1. NiNb2O6 (nickel niobate) in C2/c: r²SCAN+U (remark: the magnetic order is undecided) largest atomic moment 1.71 μB, magnetisation 0.18 T, lead of parallel spins over the best other order 0.0 meV per magnetic atom
2. O12RuY6 in R-3: r2SCAN meta-GGA (remark: the magnetic order is undecided) largest atomic moment 1.10 μB, magnetisation 0.09 T, lead of parallel spins over the best other order 0.0 meV per magnetic atom
3. Heusler MnNi2Si: r2SCAN meta-GGA largest atomic moment 3.58 μB, magnetisation 1.10 T, size of the spin polarisation at Fermi level 23 %, lead of parallel spins over the best other order 72 meV per magnetic atom
4. Al4O9V2 in P-3c1: r²SCAN+U (remark: the magnetic order is undecided) largest atomic moment 1.48 μB
5. LiNb2O5 in Cmcm: r²SCANh largest atomic moment 0.16 μB, magnetisation 0.00 T
6. B2Co9Si4 in I-42m: r2SCAN meta-GGA largest atomic moment 0.85 μB, magnetisation 0.50 T, size of the spin polarisation at Fermi level 17 %, lead of parallel spins over the best other order 44 meV per magnetic atom
7. Gd3O6Sc in R-3: r2SCAN meta-GGA largest atomic moment 6.84 μB, magnetisation 0.00 T, lead of parallel spins over the best other order -4 meV per magnetic atom
8. MnOs2Zr3 in P4/mmm: r2SCAN meta-GGA (remark: the magnetic order is undecided) largest atomic moment 3.39 μB, magnetisation 0.23 T, size of the spin polarisation at Fermi level 26 %, lead of parallel spins over the best other order 1 meV per magnetic atom
9. ScFeGe in P-62m: r2SCAN meta-GGA largest atomic moment 2.79 μB, magnetisation 0.00 T, size of the spin polarisation at Fermi level 0.00 %, lead of parallel spins over the best other order -9 meV per magnetic atom [observed: ordered moment 0.53 μB (for Fe, at 4 K, by neutron diffraction, on a single crystal)]
10. CrF6Gd in R-3: r²SCAN+U largest atomic moment 6.84 μB, magnetisation 0.38 T, lead of parallel spins over the best other order -2 meV per magnetic atom
11. VTeI in I-4m2: r2SCAN meta-GGA (remark: the magnetic order is undecided) largest atomic moment 2.06 μB, magnetisation 0.26 T
12. Co2FeMn in P4/mmm: OFR2 largest atomic moment 2.94 μB, magnetisation 2.32 T, size of the spin polarisation at Fermi level 70 %, lead of parallel spins over the best other order 159 meV per magnetic atom
13. IrLa2O6 in P2_1/c: r2SCAN meta-GGA largest atomic moment 1.12 μB, magnetisation 0.00 T, lead of parallel spins over the best other order -21 meV per magnetic atom
14. Al8Co5 in I-43m: r2SCAN meta-GGA largest atomic moment 1.22 μB, magnetisation 0.00 T, size of the spin polarisation at Fermi level 0.00 %, lead of parallel spins over the best other order -30 meV per magnetic atom
15. GdI6K2Tl in P2_1/c: r²SCAN+rVV10 (remark: the magnetic order is undecided) largest atomic moment 7.00 μB, magnetisation 0.19 T, lead of parallel spins over the best other order 0.0 meV per magnetic atom
16. CMg2Mn6N in P4/mmm: r2SCAN meta-GGA largest atomic moment 3.27 μB, magnetisation 1.28 T, size of the spin polarisation at Fermi level 8 %, lead of parallel spins over the best other order -24 meV per magnetic atom
17. pyrochlore F6Hg2Ni2O: r2SCAN meta-GGA largest atomic moment 1.71 μB, magnetisation 0.00 T, lead of parallel spins over the best other order -24 meV per magnetic atom
18. MgFe2O4 (magnesium ferrite) in P4_122: r2SCAN meta-GGA largest atomic moment 3.79 μB, magnetisation 0.00 T, lead of parallel spins over the best other order -327 meV per magnetic atom [observed: MgFe2O4 (spinel, Fd-3m): ordered moment 2.48 μB (for Fe, Fe3+ on octahedral B site, 14 mol% Mg on A sites, neutron diffraction), saturation magnetisation 0.138 T (298 K)]
19. NiTa2O6 (nickel tantalate) in P4_2/mnm: r2SCAN meta-GGA largest atomic moment 1.66 μB, magnetisation 0.00 T, lead of parallel spins over the best other order -7 meV per magnetic atom [observed: ordered moment 1.93 μB (tri-rutile, for Ni, 2 K, neutron powder diffraction)]
20. O2Sc5 in C2/c: r2SCAN meta-GGA largest atomic moment 0.27 μB, magnetisation 0.00 T, size of the spin polarisation at Fermi level 0.00 %
21. Ni3O11P3 in P2_1/c: r2SCAN meta-GGA largest atomic moment 1.71 μB, magnetisation 0.00 T, lead of parallel spins over the best other order -12 meV per magnetic atom
22. Ba2CaCu2HgO6 (Hg-1212) in P4/mmm: r2SCAN meta-GGA largest atomic moment 0.47 μB, magnetisation 0.00 T, lead of parallel spins over the best other order -44 meV per magnetic atom
23. Co2Te3O8 in C2/c: r²SCAN+U largest atomic moment 2.59 μB, magnetisation 0.00 T, lead of parallel spins over the best other order -15 meV per magnetic atom
24. CaLa2Sb2 in I4/mmm: r²SCAN+rVV10 largest atomic moment 0.07 μB, magnetisation 0.00 T, size of the spin polarisation at Fermi level 0.00 %, lead of parallel spins over the best other order -12 meV per magnetic atom
25. Cs2Na2IrO4 in C2/m: r2SCAN meta-GGA largest atomic moment 1.20 μB, magnetisation 0.00 T, lead of parallel spins over the best other order -10 meV per magnetic atom
26. Mg11Mn2O13 in Immm: r²SCAN+U largest atomic moment 4.15 μB, magnetisation 0.00 T, lead of parallel spins over the best other order -51 meV per magnetic atom
27. LiNiBO3 (lithium nickel borate) in P-6: r²SCAN+U (remark: the magnetic order is undecided) largest atomic moment 1.67 μB, magnetisation 0.14 T, lead of parallel spins over the best other order -5 meV per magnetic atom
28. NbO8V3 in Pmma: r²SCAN+U largest atomic moment 1.42 μB, magnetisation 0.37 T
29. Mg2PbN in P-3m1: r2SCAN meta-GGA (remark: the magnetic order is undecided) largest atomic moment 0.04 μB, magnetisation 0.03 T, size of the spin polarisation at Fermi level 30 %
30. Ca4GdSe5 in I4/m: r2SCAN meta-GGA largest atomic moment 7.10 μB, magnetisation 0.00 T, size of the spin polarisation at Fermi level 0.00 %, lead of parallel spins over the best other order -13 meV per magnetic atom
31. AlCrHf in Amm2: r2SCAN meta-GGA largest atomic moment 2.92 μB, magnetisation 0.27 T, size of the spin polarisation at Fermi level 6 %
32. FeCo2B in Pnma: r2SCAN meta-GGA largest atomic moment 2.79 μB, magnetisation 1.70 T, size of the spin polarisation at Fermi level 55 %